Simulation summary

| Crystal | Space group | System | Theory | Remark | Result | lab value |
|---|---|---|---|---|---|---|
| NbW | Cmmm | (100) surface, 9.6 Å film | DFT (PBEsol) | - | work function φ 3.97 eV | - |
| Bi₂Fe₂Rb | I4/mmm, no. 139 | - | MACE-MPA-0 (machine-learned potential) | - | lowest Γ-point phonon frequency excluding acoustic modes (imaginary reported as negative) 38.80 cm^-1 | - |
| (110)-oriented CoCu₂Ti surface | Pmmm, no. 47 | 4.3 Å slab | DFT (PBE) | doubtful | surface energy γ 1.62 J/m2 | - |
| (110)-oriented C₂Fe₃ surface | I4/mmm, no. 139 | 4.0 Å slab | DFT (PBE) | - | density of states within about 0.2 eV of the Fermi energy 0.677 states/eV per atom; spin polarisation near the Fermi level -57.79 %; highest spin moment of any atom 2.021 μ_B | - |
| W2Mo | Fmmm | (010) surface, 4.5 Å film | DFT (PBEsol) | - | density of states within about 0.2 eV of the Fermi energy 0.971 states/eV per atom | - |
| (112̄0)-oriented Hg₂S₃SeZn₂ surface | P3m1, no. 156 | 8.2 Å slab | DFT (PBE) | - | electron affinity (EA) 4.55 eV | - |
| H2FeO2 | P-3m1 | sheet, 2 layers | LDA+U | - | highest spin moment of any atom 3.607 μ_B | - |
| BiSbSe2Te | R3m | sheet, 1 layer | TPSS | - | VBM depth below vacuum 5.65 eV | - |
| Cr₂P₃W | P6̄m2, no. 187 | neutral W_Cr defect, 24-atom cell, chemical potentials of the pure elements | PET-OMat-S (machine-learned potential) | - | formation energy E_f 0.49 eV | - |
| CNNbTa | Pmm2, no. 25 | - | DFT (PBEsol) | - | lattice parameter along the a axis 3.124 Å; b lattice parameter 4.393 Å; c 6.290 Å; volumetric mass density 11.54 g/cc; ⟨dNN⟩ 2.177 Å; closest atom–atom distance 2.161 Å | - |
| S₂Se₂SnTa | Pm, no. 6 | neutral S_Se defect (next to 2 Sn and 1 Ta), 24-atom supercell | PBE+D3(BJ) | - | average outward displacement of the defect's nearest neighbors -0.023 Å; maximum host-atom displacement 0.077 Å | - |
| (101̄0)-oriented InP surface | P6₃/mmc, no. 194 | 6.7 Å slab | DFT (LDA) | - | computed VBM–CBM gap 0.00 eV | bulk InP (zincblende, F-43m): band gap = 1.34 eV (298 K, direct) |
| ordered InP₀.₅Sb₀.₅ | P3m1, no. 156 | - | DFT (PBE) | - | lowest Γ-point phonon frequency excluding acoustic modes (imaginary reported as negative) 36.93 cm^-1 | - |
| AgBi₃Na₂S₆ | P1̄, no. 2 | neutral Ag_Na defect, 24-atom cell, chemical potentials of the pure elements | PET-OMat-S (machine-learned potential) | - | formation energy E_f 2.12 eV | - |
| KF | Fm-3m | (001) surface, 16.3 Å film | DFT (PBE) | - | computed min. direct gap 5.184 eV | bulk KF (Fm-3m): band gap = 10.8 eV |
| Mg3Zn2O5 | C2/m | (100) surface, 17.5 Å film | SevenNet-0 (machine-learned potential) | - | surface energy γ 2.22 J/m2 | - |